Computed values

We ran PBEsol on AlGa2N3 (No. 44) and found that its cell length a is 3.153 angstrom, its lattice parameter b is 9.456 angstrom and its c is 4.452 angstrom.
When the (11-20) surface plane of AlIn2As3 (No. 156) (6.4 Å film) is calculated with HSEsol, the calculated minimum direct energy gap is 1.314 eV.
We ran HSE06@PBE on the (11-20) surface plane of MoSnSrO6 (No. 149) (8.0 Å film) and found that its valence band maximum below the vacuum level is 8.42 eV.
In experiments on Al0.5In0.5P (alloy, F-43m), the smallest direct gap is 2.61 eV (film, 6e+17 carriers per cm³, p-type cladding layer in laser structure, photoreflectance). We ran HSEsol on the (11-20) surface of CuPt-ordered InAlP2 (R3m) (8.0 Å film) and found that its calculated minimum direct energy gap is 2.413 eV.
We ran PBE on the (11-20) surface of SiC (P3m1) (9.3 Å film) and found that its average nearest-neighbour interatomic distance is 1.743 angstrom, its separation of the film's two opposite outermost atomic planes is 7.883 angstrom and its closest atom–atom distance is 1.363 angstrom.
In the lab, CdCsBr3 (P63/mmc) shows a formation enthalpy of -743 kJ/mol (powder, 298.1 K, solution calorimetry). When CsNiCl3-type CdCsBr3 is calculated with TPSS (remark: doubtful: it includes the strain energy of another functional's geometry), the enthalpy of formation is -1.37 eV atom⁻¹.
When GeSiO4 (Cmmm) (under -1% of biaxial strain in the (001) plane ({001} on the underlying tetragonal axes)) is calculated with PBEsol, the cell length a is 6.001 angstrom, the lattice parameter b is 6.067 angstrom and the c is 2.802 angstrom.
Experimentally, TeO2 (α, P41212) has an optical gap of 3.75 eV. When TeO2 (P212121) is calculated with HSE06@PBE, the calculated VBM–CBM gap is 4.09 eV.
We ran rev-vdW-DF2 on a sheet of orthorhombic Sb2Se3 (Pnma) (1 layer) and found that its average nearest-neighbour interatomic distance is 2.729 angstrom, its vertical height h between the lowest and highest atoms is 6.329 angstrom, its cell length a is 4.013 angstrom and its lattice parameter b is 9.755 angstrom.
When the (11-20) surface of AuAg (R-3m) (4.4 Å film) is calculated with PBE, the surface energy is 0.91 J m-2.
We ran PBEsol on the (110) surface of ZrGeSi (F222) (6.6 Å film) and found that its DOS within ~0.4 eV of EF is 0.565 states/eV per atom.
In the lab, Ga0.6In0.4P (alloy, F-43m) shows an optical gap of 1.85 eV (approximate, 3.5-4 nm film made by ion implantation on GaP(111), optical absorption). We ran PBE0@PBE on the (100) surface of In2Ga3P5 (Imm2) (8.0 Å film) and found that its calculated VBM–CBM gap is 2.71 eV.
We ran PBEsol on the (100) surface of Ti2IrNiSi2 (Pmn21) (5.6 Å film) and found that its calculated VBM–CBM gap is 0.00 eV.
We ran r2SCAN+D3(BJ)-ATM on a neutral Al vacancy (site 6 of 6) in Al6Se5S (Cm) (36-atom cell) and found that its calculated maximum bandgap in the neighbourhood of the Fermi energy is 1.710 eV and its calculated highest occupied to lowest unoccupied eigenvalue gap is 0.000 eV.
When the (11-20) surface plane of TaVC2 (No. 166) (9.2 Å film) is calculated with PBE, the E_vac − EF is 4.12 eV.
In experiments on bulk Sb2S3 (Pnma), the smallest direct gap is 1.72 eV (single crystal, optical absorption). When a sheet of Sb2S3 (R-3m) (3 layers) is calculated with r2SCAN+D3(BJ), the calculated minimum direct energy gap is 0.515 eV.
When O substituting for N (next to 4 Ga) in Ga3AlN2P2 (Cm) (1 in 8) is calculated with r2SCAN+D4 (remark: doubtful: it includes the strain energy of another functional's geometry), the ΔE_sub is -1.23 eV.
When a neutral Si vacancy (next to 3 Si and 1 Sn) in SnGeSi (P3m1) (24-atom cell) is calculated with r2SCAN, the mean radial shift ⟨Δr⟩ of the defect's first neighbours (negative if inward) is -0.476 angstrom and the largest displacement magnitude among host-lattice atoms is 2.019 angstrom.
When Mo2V2Se3Te5 (Pm) is calculated with PBE+D3(BJ), the DOS within ~0.4 eV of EF is 0.488 states/eV per atom.
We ran MACE-MPA-0 (machine-learned potential) on Ga substituting for Ge in GeSi7 (R3) (1 in 4) and found that its ΔE_sub is 0.14 eV.
We ran r2SCAN+D4 on the neutral point defect Na_{i} in thenardite (Na2SO4) (42-atom cell, from the pure elements) and found that its ΔEf is 3.40 eV.
When the neutral point defect V_{Fe} in spinel Cr2FeS4 (No. 227) (28-atom cell) is calculated with PBE, the mean radial shift ⟨Δr⟩ of the defect's first neighbours (negative if inward) is 0.025 angstrom and the largest displacement magnitude among host-lattice atoms is 0.059 angstrom.
We ran PET-OMat-S (machine-learned potential) on the neutral point defect V_{Si} (next to 3 Nb, 5 Si and 2 W) in WNbSi4 (No. 65) (36-atom cell, from the pure elements) and found that its ΔEf is 2.65 eV.
We ran LAK on Al2GaAsSb2 (No. 156) (remark: doubtful: it includes the strain energy of another functional's geometry) and found that its enthalpy of formation is -0.33 eV atom⁻¹.